Simulation summary

Be2SnPbBi4 (I-4) by optPBE-vdW -> volume 33 Å³/atom
Si7C (Pm, monoclinic), +2% biaxial strain in the (100) plane by GFN1-xTB (tight binding) -> volume 20 Å³/atom
Ga5N2As3 (R3m) by DFT (r2SCAN) -> volume 18 Å³/atom
AlSiO3 (P-31m, trigonal), +0.5% biaxial strain in the (0001) plane by r2SCAN-L -> volume 11 Å³/atom
Sb2S3 (antimony(III) sulfide) (R-3c, rhombohedral) by DFT (r2SCAN) (remark: doubtful: it relaxed to a cell whose proportions differ from the given one's by over 8%) -> volume 28 Å³/atom [expt.: Sb2S3 (Pnma): volume 24.41 Å³/atom (diffraction)]
titanium molybdenum iron arsenide TiMoFe2As4 (Pm, monoclinic) by PET-OMat-S (machine-learned potential) -> volume 16 Å³/atom
intermetallic La3Au2Pb4 (C2/m, monoclinic) by r2SCAN+SOC -> volume 30 Å³/atom
SmNiRuGe2 (I-4m2), at 1.5 GPa by DFT (r2SCAN) (remark: doubtful: the cells may be in different spin or electronic states, so their differences needn't come from the stated change) -> volume 17 Å³/atom